Simulation summary

PET-MAD-S 1.6 (machine-learned potential) predicts that ordered InSe0.25S0.75 (space group Pm-3m) has a G_VRH of 23.73 GPa, a Hill Young's modulus EH of 62.37 GPa, a highest zone-center phonon frequency of the computed cell of 173.4 cm⁻¹, a polycrystalline Poisson's ratio ν (Hill average) of 0.314, an isotropic aggregate VP of 3.925 km/s and a transverse elastic wave velocity in the polycrystal of 2.043 km/s.
HSE06@PBE gives a Ba2YNbO6(110) slab (space group Fm-3m) (5.9 Å film) an E_vac − E_VBM of 6.16 eV.
rev-vdW-DF2 gives an As atom occupying a Ge lattice site (site 1 of 3) in BaGe5 (space group Imma) (5% As) a density of states within about 0.4 eV of the Fermi energy of 0.311 states/eV per atom.
PBE gives ordered NaCl0.5Br0.5 (space group R-3m) an a-axis lattice constant of 4.142 Å and a lattice constant c of 20.31 Å.
PBEsol predicts that a SrSiN2(010) slab (space group P2_1/c) (7.3 Å film) has an E_vac − E_VBM of 3.60 eV.
PBE predicts that the neutral N vacancy (site 1 of 2) in Li16Nb2N8O (space group R-3) (27-atom cell) has a net magnetic moment of the simulation cell (spin only) of 0.999 μ_B and a highest spin magnetic moment among all atomic sites of 0.296 μ_B.
rev-vdW-DF2 gives a neutral Sn antisite on the Pb site in PbSnO2 (space group P4mm) (32-atom cell) a mean outward displacement of first-shell atoms from the defect site of -0.048 Å and a largest displacement of a host atom of 0.052 Å.
LDA predicts that marcasite FeTe2 has an average volume per atom of 20.0 A^3/atom. In the lab, it shows a volume of 21.44 Å³/atom (diffraction).
vdW-DF2 gives ordered AgI0.5Br0.5 (space group P4/mmm) a highest zone-center phonon frequency of the computed cell of 105.4 cm⁻¹ and an E_mix (ref. AgBr and AgI, both Fm-3m) of 8.051 meV atom⁻¹.
PBEsol predicts that an Au atom occupying a Ni lattice site in Ni3Si (space group R-3m) (under +1.2% of biaxial strain in the (111) plane, 8.33% Au) has an a-axis lattice constant of 4.953 Å, a lattice constant c of 6.107 Å, an average bond length at the dopant site (12 nearest neighbors) of 2.553 Å and a relative variation of the volume per atom of 2.654 %.
r²SCAN gives ZrMo2 (space group I41/amd) (under -0.8% of biaxial strain in the (001) plane) a density of states within about 0.4 eV of the Fermi energy of 0.574 states/eV per atom.
SevenNet-0 (machine-learned potential) gives iridarsenite (IrAs2) a ΔEf of -0.47 eV atom⁻¹.
HSEsol gives a 2H-AgCoO2(11-20) slab (7.2 Å film) a computed VBM–CBM gap of 1.89 eV.
rev-vdW-DF2 gives a two-dimensional structure of SnBiSbTe4 (space group R3m) (2 layers) a mean distance to the closest neighbouring atom of 3.060 Å, a thickness d from the bottommost to the topmost atom of 25.49 Å and a mean interlayer distance of 14.12 Å.
PBE gives a rock salt TiN(110) slab (5.9 Å film) a computed VBM–CBM gap of 0.00 eV. Measurements on bulk TiN (rock-salt (B1), Fm-3m) find a band gap of 0 eV (a metal, no gap).
revPBE gives a TiGeO4(010) slab (space group Cmmm) (12.9 Å film) an electron affinity (EA) of 6.18 eV.
PBE predicts that the (110) surface of zinc-blende AlAs (space group F-43m) (18.2 Å film) has a mean distance to the closest neighbouring atom of 2.469 Å, an extent of the slab's atomic coordinates along the surface normal of 16.67 Å and a shortest interatomic distance d_min of 2.444 Å.
HSE06@PBE gives Ga2Al3P5 (space group Cm) a computed VBM–CBM gap of 2.28 eV.
LAK gives MnFeO3 (space group R3c) (remark: not the ground state) a density of states within about 0.4 eV of the Fermi energy of 0.509 states/eV per atom, a spin polarisation of the electronic states near the Fermi level of -31.32 % and a highest spin magnetic moment among all atomic sites of 4.124 μ_B.
LDA predicts that a sheet of ZrTiSe4 has a work function φ of 5.62 eV.
PBE predicts that a slab model of the (100) surface of CoFe (about 8 Å thick, with Mn for the outermost Fe) has a density of states within about 0.2 eV of the Fermi energy of 0.860 states/eV per atom and a highest spin magnetic moment among all atomic sites of 3.772 μ_B.
PBE gives a SrHfO3(001) slab (space group Pnma) (5.7 Å film) an E_vac − E_VBM of 5.21 eV.
PBEsol gives a Ga2NAs(11-20) slab (space group R3m) (3.6 Å film) an electron affinity (EA) of 3.45 eV.
vdW-DF-C09 gives the neutral O vacancy (4-fold site) in gamma-HAlO2 (space group Cmc2_1) (32-atom cell, from the pure elements) (remark: doubtful: it includes the strain energy of another functional's geometry) a formation energy of 7.30 eV.
HSE06 predicts that Y3ScO6 (space group R3) has a computed VBM–CBM gap of 6.18 eV.
LAK predicts that ZrTaC2 (space group P4/mmm) (remark: doubtful) has a density of states within about 0.4 eV of the Fermi energy of 0.262 states/eV per atom.
PBEsol predicts that LiCuGa2Se4 (space group I-4) has a computed widest gap in the density of states around EF of 0.891 eV and a computed energy gap between occupied and unoccupied states of 0.891 eV.
r2SCAN+D3(BJ) predicts that a CdSbS2Br(010) slab (space group C2/m) (3.9 Å film) (remark: doubtful: it includes the strain energy of another functional's geometry) has a surface energy per unit area of 0.29 J m-2.
LDA predicts that CoCuAl (space group F-43m) has a density of states within about 0.4 eV of the Fermi energy of 0.952 states/eV per atom.
r2SCAN+rVV10 predicts that neutral interstitial Li in LiH (space group R-3m) (under -2.4% of biaxial strain in the (111) plane, 54-atom cell) has a computed widest gap in the density of states around EF of 3.668 eV and a computed energy gap between occupied and unoccupied states of 0.000 eV.
PBE predicts that MgZn5Te6 (space group P1) has a computed widest gap in the density of states around EF of 1.377 eV and a computed energy gap between occupied and unoccupied states of 1.377 eV.
r2SCAN+rVV10 gives the neutral Ta vacancy in TaWSe4 (space group P-6m2) (24-atom cell) a density of states within about 0.4 eV of the Fermi energy of 0.266 states/eV per atom.